Calculated properties

rutile MgF2 (space group P42/mnm), (001) surface, 13.7 Å film; rVV10 (remark: doubtful: it includes the strain energy of another functional's geometry); surface energy σ: 1.19 J m⁻²
GaSe (space group P-6m2), sheet, 4 layers; PBE+D3(BJ); valence band maximum below the vacuum level: 5.17 eV; vs expt.: GaSe (P-6m2): ionisation energy 5.4 eV (ultraviolet photoemission in ultrahigh vacuum)
IGZO (InGaZnO4) (space group R3m); PBEsol; a: 3.318 Å; length of lattice vector c: 25.80 Å
SiS2-type beryllium bromide; PBE+D3(BJ); orientationally averaged electronic relative permittivity εr,∞: 3.102; isotropically averaged refractive index n(λ → ∞): 1.761
hexagonal tungsten trioxide (space group P6/mmm), (11-20) surface plane, t_film = 12.4 Å; PBE; electron affinity: 6.29 eV; vs expt.: WO3 (P21/c): electron affinity 6.4 eV
tantalum tetratelluride (TaTe4) (space group P4/mcc); SevenNet-0 (machine-learned potential); enthalpy of formation: -0.31 eV atom⁻¹
Ge2Si3 (space group P-1), neutral missing silicon atom (site 3 of 3), 30 atoms per supercell; PBEsol; computed highest occupied to lowest unoccupied eigenvalue gap: 0.000 eV
BaAgBi (space group P6_3/mmc), (11-20) surface plane, t_film = 7.4 Å; PBE (remark: doubtful: it includes the strain energy of another functional's geometry); surface energy σ: 0.59 J m⁻²
Mn2PtNi5 (space group P4/mmm), neutral missing nickel atom (next to 4 Mn, 6 Ni and 2 Pt), 32 atoms per supercell; PBEsol; mean outward NN displacement Δr around the defect: -0.019 Å; greatest distance moved by any host atom: 0.057 Å
MgCdZn4O6 (space group P3); PBE (remark: doubtful: it includes the strain energy of another functional's geometry); excess enthalpy over a mechanical mixture of P31m MgZn2O3 and P31m CdZn2O3: -5.826 meV per atom
ZrTi2 (space group P-6m2), Mo substituting for Zr, 1 in 12; PBEsol; N(E) within ~0.4 eV of EF: 1.237 states/eV per atom
strontium hexaboride (SrB6) (space group Pm-3m), (3 1 1) surface plane, t_film = 3.8 Å; PET-OMAD-S (machine-learned potential); surface energy σ: 2.13 J m⁻²
Hf2P3I3 (space group Pm); PET-OMAD-S (machine-learned potential) (remark: doubtful: it includes the strain energy of another functional's geometry); enthalpy of formation: -0.48 eV atom⁻¹
MoSeTe (space group P-6m2), ε_biaxial = -0.75%, strain plane (0001); rev-vdW-DF2; a: 3.358 Å; length of lattice vector c: 13.66 Å
PbBrI (space group P3m1); rev-vdW-DF2; computed direct gap Eg,dir: 2.284 eV
niobium diselenide (NbSe2) (space group P6_3/mmc), neutral niobium self-interstitial, 36 atoms per supercell; GFN1-xTB (tight binding); N(E) within ~0.4 eV of EF: 1.000 states/eV per atom
AlB2P3 (space group Cmc2_1), neutral missing boron atom, 72 atoms per supercell; HSE06 (remark: doubtful); total spin moment per cell: 1 μB
HfMo (space group Cmmm), (0 1 0) surface plane, t_film = 9.8 Å; SevenNet-l3i5 (machine-learned potential); surface energy σ: 1.12 J m⁻²
Fe3Sn (space group P6_3/mmc), (0001) surface plane, t_film = 8.5 Å; LDA (remark: doubtful: it includes the strain energy of another functional's geometry); surface energy σ: 1.87 J m⁻²
chalcopyrite zinc germanium phosphide; r2SCAN+D3(BJ); reciprocal of the direction-averaged inverse hole effective mass: 0.212 m₀; vs expt.: hole mass 0.5 m_e (260 to 430 K, transport)
titanium monosilicide (TiSi) (space group Cmmm), (1 0 0) surface plane, t_film = 9.0 Å; LDA; N(E) within ~0.2 eV of EF: 0.788 states/eV per atom
GaAlN2 (space group R-3m), (11-20) surface plane, t_film = 8.8 Å; PBEsol; valence band maximum below the vacuum level: 4.72 eV
Mg4SnSiO8 (space group P2/m), neutral missing magnesium atom (5-fold site), 28-atom cell, chemical potentials of the pure elements; PBE; defect formation enthalpy ΔHf: 7.30 eV
InGaO3 (space group R-3); vdW-DF-C09; computed VBM–CBM gap: 1.61 eV; vs expt.: InGaO3 (β-Ga2O3 type, C2/m): band gap 3.3 eV (approximate)